First-principles data

scheelite-type CaMoO4 (I41/a), +1% biaxial strain in the (110) plane by r2SCANh -> theoretical band-gap energy 4.80 eV [experiment: unstrained CaMoO4 (I41/a): band gap = 3.87 eV (powder, optical band gap)]
V5W4 (P-3m1) by HSE06 -> atomic volume 14.2 Å^3/atom
Gd3GaO (Pm-3m) by PBEsol+SOC (remark: not the ground state) -> magnetic moment 4.22 Bohr magnetons per atom
KAuC2 (P42/mmc), -2.4% biaxial strain in the (001) plane by EV93 -> average ε_∞ 4.098, mean long-wavelength refractive index 2.024, birefringence n_∥ − n_⊥ relative to the optic axis -0.474